With LAK, we obtain for cubic TaCr<sub>2</sub> (space group Fd-3m) an atomic volume of 14 Å^3/atom. Experimentally, TaCr2 (P63/mmc) has a volume of 14.11 Å³/atom (diffraction). With r²SCAN+rVV10, we obtain for tetragonal RhIn<sub>2</sub> (space group I4/mcm) an atomic volume of 20 Å^3/atom. With PET-MAD-S 1.6 (machine-learned potential), we obtain for Al2GaInP4 (space group R3m, no. 160) an atomic volume of 22 Å^3/atom. Calculations on orthorhombic Mo<sub>4</sub>Rh<sub>3</sub>Pt (space group Cmm2) with optB86b-vdW yield an atomic volume of 15 Å^3/atom.